Calculated properties

[PET-OMat-S (machine-learned potential)] monoclinic Fe6Co in C2/m, +0.8% biaxial strain in the (001) plane: average volume per atom = 11.6 Å³/atom
[DFT-r2SCAN] orthorhombic ordered Sn0.4Si0.1Ge0.5 in Imm2, +1.5% uniaxial strain along [010]: average volume per atom = 27.5 Å³/atom
[DFT-PBE] hexagonal Dy3CoGaS7 in P6_3: average volume per atom = 20.2 Å³/atom
[PBE+SOC] wurtzite MgTe, at 6 GPa: average volume per atom = 30.2 Å³/atom [observed: MgTe (P63mc) at ambient pressure: volume = 32.42 Å³/atom (diffraction)]
[DFT (LDA)] cubic Ag2Se in Pn-3m: average volume per atom = 28.0 Å³/atom [observed: Ag2Se (P212121): volume = 19.86 Å³/atom (290 K, diffraction)]
[PET-OMat-S (machine-learned potential)] trigonal MnCoSeTe in P3m1, +1% uniaxial strain along [0001]: average volume per atom = 18.4 Å³/atom
[MACE-MPA-0+D3(BJ) (machine-learned potential)] monoclinic HfO2 in P2_1/c: average volume per atom = 11.6 Å³/atom [observed: volume = 11.53 Å³/atom (diffraction)]
[SevenNet-l3i5 (machine-learned potential)] orthorhombic Na2GeO3 in Cmc2_1, +0.75% biaxial strain in the (001) plane: average volume per atom = 14.5 Å³/atom [observed: unstrained Na2GeO3 (Cmc21): volume = 13.78 Å³/atom (diffraction)]
[rigid-ion Morse (force field)] ZrSiO4 in I41/amd, +0.75% uniaxial strain along [001]: average volume per atom = 11.0 Å³/atom [observed: unstrained ZrSiO4 (I41/amd): volume = 10.99 Å³/atom (diffraction)]
[DFT-PBE] orthorhombic Cs2BaSi4 in Ima2: average volume per atom = 36.0 Å³/atom
[DFT-r2SCAN] tetragonal Pb2CGe in P-4m2: average volume per atom = 25.3 Å³/atom
[GFN1-xTB (tight binding)] wurtzite BP in P63mc, +1.5% uniaxial strain along [11-20]: average volume per atom = 12.1 Å³/atom [observed: unstrained BP (F-43m): volume = 11.68 Å³/atom (diffraction)]
[DFT-PBEsol] alpha-GeTe in R3m, -2.4% biaxial strain in the (10-10) plane: average volume per atom = 25.6 Å³/atom [observed: unstrained GeTe (Fm-3m): volume = 26.81 Å³/atom (diffraction)]
[DFT-PBEsol] hexagonal HfMnGe in P-62m, +1.5% uniaxial strain along [0001]: average volume per atom = 15.5 Å³/atom
[DFT-PBEsol] monoclinic ordered Mg0.5Zn0.5S in Cm: average volume per atom = 20.9 Å³/atom
[PBE+D3(BJ)] WNbSe2Te2 in P-6m2: average volume per atom = 22.5 Å³/atom
[DFT-PBE] cubic FeIrMn2 in Fm-3m, +0.5% uniaxial strain along [001]: average volume per atom = 12.7 Å³/atom
[DFT-r2SCAN] monoclinic Tl2CO3 in C2/m: average volume per atom = 17.3 Å³/atom
[DFT (LDA)] tetragonal TiTaSi2 in P4/mmm: average volume per atom = 15.9 Å³/atom
[PBE+D3(BJ)] wurtzite GaAs in P63mc: average volume per atom = 23.1 Å³/atom [observed: GaAs (F-43m): volume = 22.59 Å³/atom (diffraction)]
[PET-OMat-S (machine-learned potential)] hexagonal La2NiSi3 in P-6m2: average volume per atom = 21.0 Å³/atom
[DFT-r2SCAN] LuPdGe in P63mc: average volume per atom = 18.9 Å³/atom
[DFT-PBE] tetragonal HgMgSeTe in P4/mmm: average volume per atom = 26.1 Å³/atom
[DFT-PBE] rhombohedral Bi2WTe6 in R-3, at 1.5 GPa: average volume per atom = 31.3 Å³/atom
[PET-MAD-S 1.6 (machine-learned potential)] monoclinic ordered In0.75Ga0.25P in Cm, -1% uniaxial strain along [001]: average volume per atom = 24.2 Å³/atom
[DFT-PBE] Ga2Al3As5 in I-4m2, +1.6% biaxial strain in the (001) plane: average volume per atom = 24.0 Å³/atom
[DFT-PBEsol] monoclinic MgAlSe2I in P2/m: average volume per atom = 27.0 Å³/atom
[DFT (LDA)] monoclinic MgAl in P2/m: average volume per atom = 18.9 Å³/atom
[DFT (LDA)] trigonal NbReSe3Te in P3m1: average volume per atom = 21.0 Å³/atom
[DFT-r2SCAN] PtPdSi in F-43m, -3% uniaxial strain along [001]: average volume per atom = 15.3 Å³/atom
[PET-OMAD-S (machine-learned potential)] monoclinic GaB2N2Sb in Cm: average volume per atom = 15.1 Å³/atom
[DFT-PBEsol] orthorhombic VGeGa in Fdd2: average volume per atom = 14.3 Å³/atom